First-principles data

* TaHf₃C₄ in R3̄m: GGA-PBE energy of formation -0.95 eV/atom
* Tl₃AsS₃ in R3m, +6.75% shear deformation between [0001] and [112̄0]: WC hole mass (harmonic mean over directions) 0.347 m_e
* MgH2 in Imma, started as Imma: LAK energy relative to the rutile structure 96.44 meV/atom
* perovskite SnBaO₃, ε_[111] = -0.5%, uniaxial: rigid-ion Morse (force field) volume 14.0 Å³/atom; vs measured: unstrained SnBaO3 (Pm-3m): volume 13.87 Å³/atom (diffraction)